Benchmark for cubic perovskite LaTiO3

Volume
- calculated, SevenNet-0 (machine-learned potential): 12.4 Å³/atom
- calculated, LDA: 11.68 Å³/atom
- calculated, GGA-PBE: 12.37 Å³/atom
- calculated, SCAN: 12.18 Å³/atom
- calculated, MACE-MPA-0 (machine-learned potential): 12.4 Å³/atom
- calculated, WC: 12.02 Å³/atom
- calculated, r²SCAN: 12.19 Å³/atom
- calculated, SevenNet-l3i5 (machine-learned potential): 12.4 Å³/atom
- calculated, revPBE: 12.59 Å³/atom
- calculated, PET-MAD-S 1.6 (machine-learned potential): 12.14 Å³/atom
- calculated, mBEEF: 12.19 Å³/atom
- calculated, GGA-PBEsol: 11.93 Å³/atom
- calculated, r2SCAN+U: 12.29 Å³/atom
- calculated, PET-OMat-S (machine-learned potential): 12.41 Å³/atom
- expt.: 12.05 Å³/atom (diffraction)

Lattice constant a
- calculated, GGA-PBEsol: 3.907 Å
- calculated, r²SCAN: 3.936 Å
- calculated, GGA-PBE: 3.955 Å
- expt.: 3.92 Å (diffraction)